DFT results

LuAgMnO₄ (Pbcm, no. 57) / PBE+U / lattice constant a: 12.12 Å / lattice constant b: 5.558 Å / lattice constant c: 5.410 Å
Bi₅SbSeTe₈, ultrathin sheet / DFT (PBE) / ionization energy: 5.3 eV
Hf₃Ti₄N₇ (R3̄m, no. 166), -0.8% biaxial strain in the (0001) plane / PET-MAD-S 1.6 (machine-learned potential) / energy relative to the unstrained cell: 1.681 meV/atom / mean in-plane stress, positive in tension: -3.242 GPa
Cs2ClBr (P4mm) / DFT (PBE) / electron effective mass: 0.34 electron masses
4H diamond (C) (P6₃/mmc, no. 194) / DFT (r2SCAN) / bulk modulus: 451 GPa; vs lab value: C (diamond, Fd-3m): bulk modulus = 440 GPa
ordered Cd₀.₂Zn₀.₈Se (I4̄m2, no. 119) / DFT (PBEsol) / computed smallest direct gap: 0.992 eV; vs lab value: Cd0.2Zn0.8Se (alloy, zincblende, F-43m): band gap = 2.37 eV (film, 300 K, spectroscopic ellipsometry)
ordered HfS₁.₅Se₀.₅ (P3m1, no. 156) / PBE+D3(BJ) / hole mass (harmonic mean over directions): 0.309 m_e
YGeSbTe₄ (I4̄m2, no. 119) / DFT (PBEsol) / formation energy: -0.5 eV per atom
EuRu₂CP (Cmcm, no. 63) / PBE+U / magnetic moment: 0.0 μB per atom
ordered Ge₀.₇₅Si₀.₂₅ (P3m1, no. 156) / Tersoff (force field) / lowest optical phonon at the zone centre (negative if imaginary): 119.7 cm⁻¹
ordered CdS₀.₅Se₀.₅ (P4̄m2, no. 115) / LAK / volume: 29 Å³ per atom
NaCl-type HfC / SCAN (remark: doubtful: it includes the strain energy of another functional's geometry) / formation energy: -1.1 eV per atom; vs lab value: formation enthalpy = -230.3 kJ/mol (B1, 298 K)
Ca₃P₄ (Fdd2, no. 43) / DFT (PBE) / hole mass (harmonic mean over directions): 1.306 m_e / shear modulus (Hill average): 30.86 GPa / Young's modulus (Hill average): 76.47 GPa / Poisson's ratio (Hill average): 0.239 / longitudinal speed of sound in a polycrystal: 5.939 km/s
B2 HfCo / PW91 / volume: 16 Å³ per atom; vs lab value: volume = 15.84 Å³/atom (diffraction)
Ga₂NSb (P3m1, no. 156) / DFT (PBE) / density of states within about 0.2 eV of the Fermi level: 0.378 states/eV per atom
MgZn6Se7 (R3m), -0.8% biaxial strain in the (0001) plane / PBE+D3(BJ) / electron effective mass: 0.11 electron masses
orthorhombic LaScO3 (Pnma), +4.5% uniaxial strain along [100], other dimensions held / DFT (PBEsol) (remark: without LO-TO splitting) / highest zone-center phonon: 614 cm⁻¹
Mg₂SnSiAs₄ (I4̄, no. 82), -1% biaxial strain in the (110) plane / PET-OMAD-S (machine-learned potential) / energy relative to the unstrained cell: 1.370 meV/atom / mean in-plane stress, positive in tension: -0.878 GPa
BiOI, ultrathin sheet, +2% uniaxial strain along a shortest lattice vector / DFT (PBE) / energy relative to the unstrained cell: 2.438 meV/atom / uniaxial stress, positive in tension: 1.405 N/m
NiAs-type NiTe / DFT (r2SCAN) / density: 8.473 g/cm³ / mean distance to the nearest neighbour: 2.653 Å / lattice constant a: 3.990 Å / lattice constant c: 5.297 Å / mean distance from the Te site to its 6 nearest neighbours: 2.657 Å; vs lab value: density = 8.5 g/cm³ (NiAs type, X-ray density, X-ray powder diffraction), a = 3.98 Å (hP4)
ordered In₀.₇₅Ga₀.₂₅P (P3m1, no. 156) / SevenNet-0 (machine-learned potential) / volume: 25 Å³ per atom
RuCu (P4/mmm, no. 123) / DFT (PBEsol) / density: 10.86 g/cm³ / mean distance to the nearest neighbour: 2.531 Å / lattice constant a: 2.531 Å / lattice constant c: 3.929 Å / mean distance from the Cu site to its 12 nearest neighbours: 2.615 Å
BaPb2C2O6F2 (R-3m), -2.25% biaxial strain in the (10-10) plane, other dimensions held / rev-vdW-DF2 / mean distance to the nearest neighbour: 1.707 Å / shortest distance from C to its first shell of neighbours: 1.295 Å / longest distance from C to its first shell of neighbours: 1.299 Å
ferruccite (NaBF₄) (Cmcm, no. 63) / DFT (r2SCAN) / volume: 12 Å³ per atom; vs lab value: volume = 12.11 Å³/atom (diffraction)
Pb₂ZrHfO₆ (P4mm, no. 99) / MACE-MPA-0 (machine-learned potential) / volume: 15 Å³ per atom
RbNiCl₃ (P6₃/mmc, no. 194), -0.75% biaxial strain in the (0001) plane / SevenNet-l3i5 (machine-learned potential) / volume: 25 Å³ per atom; vs lab value: unstrained RbNiCl3 (P63/mmc): volume = 24.74 Å³/atom (diffraction)
Hg₂SnSe₂Te (I4/mmm, no. 139) / MACE-MPA-0 (machine-learned potential) / shear modulus (Hill average): 16.82 GPa / Young's modulus (Hill average): 45.34 GPa / elastic constant C11: 66.31 GPa / elastic constant C12: 38.77 GPa / elastic constant C13: 38.89 GPa / elastic constant C33: 82.77 GPa
TmV3CdO8 (Cc) / PBE+U / formation energy: -2.6 eV per atom
Pt₂ZnSn (F4̄3m, no. 216) / DFT (r2SCAN) / volume: 17 Å³ per atom
Hf₅C₄N (R3̄m, no. 166) / MACE-MPA-0 (machine-learned potential) / lowest optical phonon at the zone centre (negative if imaginary): 74.00 cm⁻¹
4H-SiC (P6₃mc, no. 186), -3% uniaxial strain along [0001] / DFT (PBEsol) / lowest optical phonon at the zone centre (negative if imaginary): 188.3 cm⁻¹ / mean electronic relative permittivity: 7.105; vs lab value: unstrained SiC (4-layer polytype, P63mc): electronic permittivity = 6.56 (in the basal plane, long-wavelength limit of Cauchy fit to measured indices)
Cd2ZnS2Se (Imm2), -2.4% biaxial strain in the (010) plane, other dimensions held / HSE06@PBE / computed smallest direct gap: 1.840 eV